Computed values

Calculations on In3Ga3PAs5 (Pmm2) with PET-OMAD-S (machine-learned potential) yield an energy of formation of -0.24 eV/atom.
With HSE06, we obtain for Zr3TiSi4 (Pm) an energy of formation of -0.96 eV/atom.
Calculations on SnGeSSe3 (Pm) with r2SCAN+D3(BJ) yield an energy of formation of -0.32 eV/atom.
With HSE06, we obtain for Si5Ge3Sn2 (R3m) an energy of formation of 0.10 eV/atom.
Calculations on Hf3GeO8 (C2/m) with PBEsol (remark: doubtful: two programs disagree under PBEsol) yield an energy of formation of -3.02 eV/atom.
Calculations on V3Si5Ge (C2) with r2SCAN-L yield an energy of formation of -0.28 eV/atom.
With GAM, we obtain for PbSnSSe (P2/m) an energy of formation of -0.36 eV/atom.
With RPA@r2SCAN, we obtain for RbClF (I4/mmm) an energy of formation of -1.95 eV/atom.
Calculations on CuSi2 (Fm-3m) with MACE-MPA-0 (machine-learned potential) yield an energy of formation of 0.20 eV/atom.
With r2SCAN+D3(BJ), we obtain for HfZrSe10 (Amm2) an energy of formation of -0.77 eV/atom.
With PBEsol, we obtain for SrAgPd2Ga (I-4m2) an energy of formation of -0.42 eV/atom.
Calculations on Ca2CdZn3Te6 (P3m1) with r2SCAN yield an energy of formation of -0.86 eV/atom.
With r2SCAN, we obtain for Rb2SeCl4Br2 (I4/mmm) an energy of formation of -1.27 eV/atom.
In experiments on Zr2Ni (I4/mcm), the formation enthalpy is -112 kJ/mol (powder, calorimetry). Calculations on C16 Zr2Ni (I4/mcm) with LDA yield an energy of formation of -0.36 eV/atom.
With r2SCAN, we obtain for chalcopyrite AgAlS2 an energy of formation of -0.92 eV/atom.
With r2SCAN, we obtain for Ba4CuPdO6 (C2/m) an energy of formation of -2.19 eV/atom.